First-principles data

1. Na4Br3Cl (Pm-3m): PET-MAD-S 1.6 (machine-learned potential) cell volume per atom 25 Å³/atom
2. Al6Cu3Pt (Pm, no. 6), -2% uniaxial deformation along [001]: DFT (PBEsol) cell volume per atom 15 Å³/atom
3. Sn3SiO8 (C2/m): r2SCAN meta-GGA cell volume per atom 11 Å³/atom
4. cubic SrTiO3 (Pm-3m), at 4.5 GPa: DFT-LDA cell volume per atom 11 Å³/atom; vs lab value: SrTiO3 (Pm-3m) at ambient pressure: volume = 11.91 Å³/atom (diffraction)
5. ZnHgCd4Se6 (Cm, no. 8), 4 GPa: PET-MAD-S 1.6 (machine-learned potential) cell volume per atom 26 Å³/atom
6. GaAlN2 (P3m1), -2.25% uniaxial strain along [11-20]: DFT-LDA cell volume per atom 11 Å³/atom
7. Zr2HfCN2 (P-3m1, no. 164): DFT (PBEsol) cell volume per atom 12 Å³/atom
8. rock salt indium monotelluride, 1 GPa: PBEsol+D3 cell volume per atom 28 Å³/atom; vs lab value: InTe (Fm-3m) at ambient pressure: volume = 29.22 Å³/atom (diffraction)
9. Nb3Ta5C8 (R3m, no. 160), +0.75% uniaxial deformation along [0001]: DFT (PBE) cell volume per atom 11 Å³/atom
10. Al3ScN4 (Cc, no. 9): PET-OMAD-S (machine-learned potential) cell volume per atom 11 Å³/atom
11. Sn2Cr2Ni (Pnma, no. 62): DFT (PBE) cell volume per atom 17 Å³/atom
12. Cr5TaN6 (P-6m2, no. 187), 6 GPa: PET-OMAD-S (machine-learned potential) cell volume per atom 8 Å³/atom
13. Al4P3As (P-4m2, no. 115), (001) in-plane biaxial strain of +0.75%: GFN1-xTB (tight binding) cell volume per atom 22 Å³/atom
14. ScB3N4 (Imm2), at 3 GPa: r2SCAN+rVV10 cell volume per atom 10 Å³/atom
15. PbTl4Te3 (I4/mcm, no. 140), (001) in-plane biaxial strain of +2.25%: PET-MAD-S 1.6 (machine-learned potential) cell volume per atom 34 Å³/atom; vs lab value: unstrained PbTl4Te3 (I4/mcm): volume = 31.96 Å³/atom (diffraction)
16. SiGe (C2/c), at 1 GPa: r2SCAN meta-GGA cell volume per atom 21 Å³/atom
17. A15 V3Ge (Pm-3n, no. 223): DFT (PBEsol) cell volume per atom 13 Å³/atom; vs lab value: volume = 13.65 Å³/atom (diffraction)
18. Mg5S4Se (Imm2, no. 44): SevenNet-0+D3(BJ) (machine-learned potential) cell volume per atom 23 Å³/atom
19. In3AsSb2 (I-4m2, no. 119): DFT (PBE) cell volume per atom 34 Å³/atom
20. GaFe2O4 (Imma, no. 74), (001) in-plane biaxial strain of +1.2%: DFT (PBE) cell volume per atom 11 Å³/atom
21. cesium tin fluoride (Pm-3m, no. 221): DFT-LDA cell volume per atom 20 Å³/atom; vs lab value: CsSnF3 (P21/c): volume = 22.72 Å³/atom (296 K, diffraction)
22. indium monosulfide (Fm-3m, no. 225): PET-MAD-S 1.6 (machine-learned potential) cell volume per atom 22 Å³/atom; vs lab value: InS (Pnnm): volume = 23.29 Å³/atom (diffraction)
23. TiZrBa2O6 (Amm2, no. 38), +1% uniaxial deformation along [100]: PET-MAD-S 1.6 (machine-learned potential) cell volume per atom 14 Å³/atom
24. GeBi2S2Te2 (Imm2, no. 44): SevenNet-l3i5 (machine-learned potential) cell volume per atom 34 Å³/atom